DFT results

## TiCuSiAs in P4/nmm, tetragonal
DFT-r2SCAN results
resistivity at 300 K: 24 μΩ cm

## BaMg2PbSn in P4/nmm, tetragonal
r2SCAN+rVV10 results
volume: 30 Å³ per atom

## La5MgPdCu in Amm2
DFT-r2SCAN results
density: 6.25 g/cm³
energy above competing phases: 52 meV/atom
cohesive energy: 3.92 eV/atom
states at Fermi level: 1.08 per eV per atom

## Sr2H2(BH4)I in Pmm2, orthorhombic
DFT-r2SCAN results
net magnetic moment: 0.0 μB per atom

## ScZn3P3 in R3m, rhombohedral
DFT-r2SCAN results
electronic permittivity: 14.10
lowest optical vibration at Γ: 14 cm⁻¹
highest vibration at Γ, with the longitudinal shift: 385 cm⁻¹

## AlGeO3 in P-31m, trigonal
r2SCAN+rVV10 results
formation energy: -2.5 eV per atom

## InP3 in R-3m
linear response in PBEsol results
electron-phonon coupling λ: 0.24

## AgHg2Au3S4 in P-1, triclinic
r2SCAN+rVV10 results
calculated least direct gap: 1.27 eV

## RbTeO3 in Fm-3m, cubic
DFT-r2SCAN results
volume: 14 Å³ per atom

## AlB2-type CaSi2 in P6/mmm, hexagonal
DFT-r2SCAN results
volume: 20 Å³ per atom
lab value: CaSi2 (P-3m1): volume 22.25 Å³/atom (diffraction)

## W4TcSiB2 in I4/mcm
DFT-r2SCAN results
share of sunlight that a flat surface absorbs: 29 %
plasmonic quality −ε1/ε2 at 633 nm: 1.11
reflectance at 633 nm: 75 %
transmittance of daylight through a film 10 nm thick: 29 %
contrast of the reflectance between polarisations at 633 nm: 15 points
ratio of the second-greatest to the greatest of the three principal plasma energies: 1

## LiCaScN2 in P3m1, trigonal
r2SCAN+rVV10 results
formation energy: -1.4 eV per atom

## LiSbP2Se6 in Pc, monoclinic
r2SCANh results
net magnetic moment: 0.0 μB per atom

## KIrO3 in Cmcm, orthorhombic
DFT-r2SCAN results
density: 7.17 g/cm³
energy above competing phases: 23 meV/atom
cohesive energy: 4.50 eV/atom
states at Fermi level: 0.34 per eV per atom
lab value: KIrO3 (KSbO3 type, Pn-3): density 6.5 g/cm³

## Mn2SnS3 in P-3m1, trigonal
r2SCAN+rVV10 results
largest atomic moment: 4.32 μB
magnetisation: 0.00 T
lead of parallel spins over the best other order: -53 meV per magnetic atom

## AcH2 in Fm-3m, cubic
anisotropic Eliashberg theory in PBEsol results
superconducting temperature by anisotropic Eliashberg theory: 0.0 K

## ordered NBr0.5Cl0.5 in Pmma, orthorhombic
r2SCAN+D4 results
calculated least direct gap: 2.39 eV

## RbN3 in R-3m, rhombohedral
r2SCAN+rVV10 results
density: 2.32 g/cm³
cohesive energy: 3.99 eV/atom
lab value: RbN3 (tetragonal, I4/mcm): density 2.79 g/cm³ (298 K)

## SrCaHg4 in P6/mmm
DFT-PBEsol results
logarithmic mean energy of the phonons that couple: 5.5 meV
London penetration depth without defects: 54 nm
coherence length without defects: 1242 nm
product of λ and the phonons' mean square energy: 34 meV²

## Tl3Se2 in R-3m
DFT-r2SCAN results
volume: 30 Å³ per atom

## Hg2GeF6 in R3m, rhombohedral
r2SCAN, static, by perturbation theory results
static d for like polarisations in the best direction: 9.70 pm/V
powder's static d: 4.27 pm/V

## CeCoSi2 in Cmcm, orthorhombic
DFT-PBEsol results
resistivity at 300 K of a square wire 8 nm wide: 33.7 μΩ cm

## PdTl2 in I4/mcm, tetragonal
r2SCAN+rVV10 results
formation energy: -0.2 eV per atom

## BaZr(BO3)2 in R-3, rhombohedral
DFT-r2SCAN results
electronic permittivity by r2SCAN: 3.27